Computed values

formula; space group; method; volume per atom [A^3/atom]; lab value
GeSiO4; Pmn21, no. 31; rigid-ion Morse (force field); 9; -
metallic silver (Ag); Fm-3m, no. 225; PBE+D3(BJ); 17; volume 17.05 Å³/atom (293 K, diffraction)
Ge5C3; P-43m, no. 215; PET-OMAD-S (machine-learned potential); 14; -
Mg2PbO4; Fd-3m, no. 227; PBE; 12; -